When a substitutional Ge dopant (Ge_Sb) in monoclinic Sb (space group #12) (biaxial ε∥ = +0.75% on (11-20), 6.25% Ge) is calculated with GGA-PBEsol (remark: doubtful), the DOS near EF (about ±0.4 eV) is 0.250 states/eV per atom.
We ran GGA-PBEsol on a (110)-oriented surface of rock-salt LuS (d_slab = 9.4 Å) and found that its average nearest-neighbour interatomic distance is 2.610 Å, its slab thickness between the outermost nuclei is 7.669 Å and its closest atom–atom distance is 2.550 Å.
When BaLaFe2O6 (space group Fm-3m) is calculated with GGA-PBEsol (remark: doubtful: the cell and its end members may not have kept one structure), the mixing enthalpy with respect to Pm-3m BaFeO3 and Pm-3m LaFeO3 is -23.25 meV per atom.
When a (11-20)-oriented surface of trigonal Cd2PI (space group #156) (d_slab = 6.5 Å) is calculated with GGA-PBE, the E_vac − E_VBM is 5.3 eV.
When substitutional In on the Ge site (In_Ge) in rutile GeO2 (substituted fraction x = 1/8) is calculated with GGA-PBEsol, the substitutional energy is 2.8 eV.
We ran r2SCAN meta-GGA on a (010)-oriented surface of orthorhombic RuVO4 (space group #65) (d_slab = 13.1 Å) and found that its DOS near EF (about ±0.2 eV) is 0.614 states/eV per atom.
We ran DFT-LDA on Ga4SbP3 (space group P-43m) and found that its theoretical maximum gap around the Fermi energy is 0.223 eV and its theoretical energy separation between the highest filled and lowest empty states is 0.223 eV.
When a neutral Se antisite on the Bi site (Se_Bi) in tetragonal Bi2O2Se (space group #139) (periodic cell with 25 atoms) is calculated with PBEsol+D3(BJ) (remark: doubtful), the total spin moment per cell is 0.499 μ_B and the maximum local spin moment is 0.111 μ_B.
We ran GGA-PBE on substitutional C on the N site (C_N) in Zr2AlN MAX phase (substituted fraction x = 1/8) and found that its DOS near EF (about ±0.4 eV) is 0.379 states/eV per atom.
When the (010) surface of Ga3AsSb2 (space group Imm2) (12.7 Å film) is calculated with r2SCAN meta-GGA, the theoretical minimum vertical band gap is 0.712 eV.
We ran HSE06 hybrid DFT on monoclinic CdAlGaSe4 (space group #5) and found that its theoretical bandgap is 2.6 eV.
When a thin (110)-oriented layer of BeSnP2 (thickness ≈ 10 Å, indices referred to the ordered cell, As substituted for the outermost P) is calculated with HSE06@PBE, the E_vac − E_VBM is 5.3 eV.
We ran vdW-DF-cx on substitutional Bi on the Ta site (Bi_Ta) in 1T-TaS2 (doped with 25% bismuth) and found that its DOS near EF (about ±0.4 eV) is 0.337 states/eV per atom.
We ran PBE+D3(BJ) on a sheet of Hf2SnS6 (space group C2/m) (2 layers) and found that its EA is 5.5 eV.
When substitutional Sb on the Sn site (Sb_Sn) in monoclinic AuSn4 (space group #15) (substituted fraction x = 1/24) is calculated with r2SCAN meta-GGA, the DOS near EF (about ±0.4 eV) is 0.383 states/eV per atom.
We ran GGA-PBEsol on substitutional Sb on the Si site (Sb_Si) (site 2 of 5) in trigonal SiC (space group #156) (substituted fraction x = 1/20) and found that its a is 3.109 Å, its lattice parameter c is 12.70 Å, its mean distance between the dopant and its 4 nearest neighbours is 2.058 Å and its lattice volume change on a per-atom basis is 2.116 %.
We ran MACE-MPA-0 (machine-learned potential) on CoRu2Ni2Si10 (space group Imm2) and found that its θD from the mean sound velocity is 329.0 K.
When WC-type TaC (space group P-6m2) is calculated with GGA-PBEsol, the DOS near EF (about ±0.4 eV) is 0.737 states/eV per atom, the Voigt–Reuss–Hill shear modulus is 148.9 GPa, the Young's modulus E in the Hill approximation is 385.0 GPa, the elastic stiffness coefficient c11 is 541.4 GPa, the elastic stiffness coefficient c12 is 185.6 GPa and the elastic stiffness coefficient c13 is 143.8 GPa. In experiments on TaC (Fm-3m), the shear modulus is 216 GPa (room-temperature experiment of Brown et al. 1966) and the Young's modulus is 560 GPa.
We ran GGA-PBE on rhombohedral Hf3TiCN3 (space group #160) and found that its a is 3.187 Å and its lattice parameter c is 31.08 Å.
When a (11-20)-oriented surface of rhombohedral BiSb (space group #160) (d_slab = 11.1 Å) is calculated with HSEsol (remark: doubtful: the step to a band edge, which was taken from another method's bands, may not hold here), the EA is 4.3 eV.
When a (010)-oriented surface of baddeleyite (ZrO2) (d_slab = 5.2 Å) is calculated with WC, the E_vac − E_VBM is 3.5 eV.
We ran HSE06 hybrid DFT on the (100) surface of Mg5S3Te2 (space group I-4m2) (6.4 Å film) and found that its theoretical minimum vertical band gap is 2.746 eV.
We ran SevenNet-l3i5 (machine-learned potential) on a (001)-oriented surface of orthorhombic BaSn (space group #63) (d_slab = 7.1 Å) and found that its surface energy is 0.3 J m⁻².
When the (110) surface of TiNi2Al (space group Fm-3m) (6.3 Å film) is calculated with DFT-LDA, the vacuum work function is 4.4 eV.
When a (10-10)-oriented surface of hcp Zn (space group #194) (d_slab = 11.4 Å) is calculated with PBE+D3, the surface energy is 1.1 J m⁻². Experiment gives Zn (P63/mmc) a mean surface energy of 0.83 J/m² (solid-vapor, at the melting point).
We ran GGA-PBE on a thin (11-20)-oriented layer of MgZn4S5 (ca. 8 Å thick, in the ordered crystal's own setting) and found that its E_vac − E_VBM is 6.2 eV.
When rhombohedral CdHgSSe (space group #160) is calculated with HSE06 hybrid DFT, the theoretical minimum vertical band gap is 0.615 eV.
We ran DFT-LDA on a (010)-oriented surface of monoclinic TaNbCN (space group #8) (d_slab = 6.0 Å) and found that its DOS near EF (about ±0.2 eV) is 0.662 states/eV per atom.
When a (11-20)-oriented surface of hexagonal TiNbAlC (space group #187) (d_slab = 4.6 Å) is calculated with r2SCAN meta-GGA, the DOS near EF (about ±0.2 eV) is 0.677 states/eV per atom.
When the (001) surface of Cu (space group Fm-3m) (5.4 Å film) is calculated with GGA-PBEsol, the average nearest-neighbour interatomic distance is 2.500 Å, the slab thickness between the outermost nuclei is 3.492 Å and the closest atom–atom distance is 2.500 Å.
We ran GFN1-xTB (tight binding) on P substituting for Si (next to 3 C) in Si3C (space group R-3m) (4.17% P) and found that its DOS near EF (about ±0.4 eV) is 0.180 states/eV per atom.
We ran GGA-PBE on a (010)-oriented surface of monoclinic LiLa2RuO6 (space group #14) (d_slab = 5.8 Å) (remark: not the ground state; doubtful: differences from other cells or methods may come from unequal k-meshes, smearings or other settings) and found that its maximum local spin moment is 1.300 μ_B.